First-principles data

- CdCu3SnSiO8 (space group R3m): r2SCAN+D3(BJ)-ATM magnetic moment 0.21 μB/atom
- lead iron niobium oxide (Pb2FeNbO6) (space group P4/mmm): GGA-PBEsol magnetic moment 0.33 μB/atom
- Pd2Co2GeSi (space group P-6m2), on the lattice of Pd2Ir2GeSi: GGA-PBEsol magnetic moment 0.38 μB/atom
- potassium vanadium oxide (KV2O5) (space group Pmmn): GGA-PBE (remark: doubtful: a reported test of magnetic order or of stability may not show what is said of it) magnetic moment 0.12 μB/atom
- MgCoTi2O6 (space group R3), +3.6% uniaxial strain along [1-100], other dimensions held: GGA-PBE magnetic moment 0.30 μB/atom
- CoNi2Al3 (space group P4/mmm): GGA-PBEsol magnetic moment 0.05 μB/atom
- vanadium cobalt nickel silicide (VCo2NiSi2) (space group Pmc21), +2.4% biaxial strain parallel to (001): r²SCAN magnetic moment 0.51 μB/atom
- yttrium vanadium boride (Y2VB2) (space group P42/mnm): GGA-PBE magnetic moment 0.00 μB/atom
- Fe-Co-Pt-Ni compound Fe5Co2Pt2Ni (space group P4/mmm): GGA-PBEsol magnetic moment 1.82 μB/atom
- ruthenium germanide (Ru2Ge) (space group P63/mmc), external pressure of 4.5 GPa: BLYP magnetic moment 0.23 μB/atom
- Laves phase Ti2Ni3Si: GGA-PBE magnetic moment 0.00 μB/atom
- MnCoNi2 (space group Pmmm), +0.75% uniaxial strain along [010]: BLYP magnetic moment 1.53 μB/atom
- lithium iron fluoride (Li4FeF7) (space group F-43m): GGA-PBE magnetic moment 0.42 μB/atom
- L21 MnFe2Si, +2% [111] uniaxial strain: GGA-PBEsol magnetic moment 0.75 μB/atom [experiment: unstrained MnFe2Si (Fm-3m): saturation moment per atom 0.525 μB (magnetization)]
- Ti2MnOs (space group Fm-3m), at 4.5 GPa: revPBE magnetic moment 0.10 μB/atom
- niobium titanium vanadium oxide (Nb2TiVO8) (space group Pmmm): GGA-PBEsol magnetic moment 0.16 μB/atom
- chromium cobalt thallium selenide (CrCo3Tl2Se4) (space group P-4m2), sheared by +3.6% between the [110] and [001] axes: rev-vdW-DF2 (remark: doubtful) magnetic moment 0.37 μB/atom
- Fe-Ni compound Fe3Ni (space group P4/mmm): r²SCAN magnetic moment 2.26 μB/atom
- Mn2Fe3Ni7 (space group Fmmm), -1% biaxial strain in the (001) plane: GGA-PBEsol magnetic moment 1.44 μB/atom
- Na2MgCrF7 (space group Imma): PBE+U magnetic moment 0.27 μB/atom
- L10 NiFe (space group P4/mmm), Cmmm starting structure: GGA-PBE magnetic moment 1.62 μB/atom [experiment: Fe0.5Ni0.5 (alloy, Fm-3m): saturation moment per atom 1.65 μB (magnetisation)]
- Fe4Co3Pd (space group P4/mmm), P4/mmm order with 50% unlike pairs: LDA magnetic moment 1.14 μB/atom
- scandium bismuth iron oxide (ScBi2FeO6) (space group R3), sheared by +4.5% between the [11-20] and [0001] axes: revPBE (remark: not the ground state) magnetic moment 0.50 μB/atom
- rhenium manganese indium carbide (Re3Mn3In2C2) (space group P-4m2): r²SCAN (remark: not the ground state) magnetic moment 1.03 μB/atom